DFT results

Crystal; Space group; Case; Theory; Cell volume per atom [A^3/atom]; expt.
uranium disilicide; No. 141; -; DFT-PBEsol; 17.3; volume 18.14 Å³/atom (diffraction)
Sc3InAl2N6; Amm2; -2.4% uniaxial strain along [010]; DFT-PBEsol; 10.4; -
Y₂TaCo₂; No. 71; +3% biaxial strain in the (001) plane; DFT-PBEsol; 19.2; -
BaSiSb₂O₈; No. 12; -; DFT-r2SCAN; 14.6; -
Mg₃S₂Te; No. 71; -; B3PW91; 20.6; -
B2Sb3N4P; I-4m2; -; LAK; 14.4; -
monoclinic ferrocene (C₁₀H₁₀Fe); -; at 3 GPa; r2SCAN+D3(BJ); 7.6; -
L11 PtCu; -; +1.6% biaxial strain in the (10-10) plane; EAM (force field); 13.0; -
Ni₉GaGe₂; No. 123; -; DFT-r2SCAN; 11.1; -
YbPo; No. 225; -; DFT-PBEsol; 32.1; volume 35.00 Å³/atom (diffraction)
AuSnSb; No. 198; +3% biaxial strain in the (001) plane; PET-MAD-S 1.6 (machine-learned potential); 25.5; -
Co₃Au₃Sn₂; No. 115; -; MACE-MPA-0 (machine-learned potential); 16.1; -
Sr₂HfSe₄; No. 139; -; PET-MAD-S 1.6 (machine-learned potential); 29.3; -
Hf₆NiGa₂; No. 189; -0.5% uniaxial strain along [0001]; SOGGA; 18.5; -
LiZrIrSi; F-43m; -; DFT-PBEsol; 14.6; -
HfScRu; No. 47; +0.75% uniaxial strain along [010]; DFT-PBEsol; 18.2; -
NbTe₃; No. 63; -; rVV10; 27.9; -
Mo3CAs; Cmcm; +1.5% biaxial strain in the (001) plane; DFT-PBEsol; 13.6; -
Ba₂SnTe₃; No. 15; -0.75% biaxial strain in the (001) plane; DFT-PBEsol; 38.7; -
Zr₅Ge₃; No. 193; at 6 GPa; DFT-r2SCAN; 19.0; -
RbMgSb; P4/nmm; -; PBEsol+D3(BJ); 31.3; -
Hf3Ta2N5; C2/m; +1.2% biaxial strain in the (001) plane; DFT-r2SCAN; 11.4; -
CeAu₂Sn₂; No. 139; -; DFT-PBEsol; 23.5; -
InGa₆P₃As₄; No. 160; +3% biaxial strain in the (0001) plane; PET-OMAD-S+D3(BJ) (machine-learned potential); 22.6; -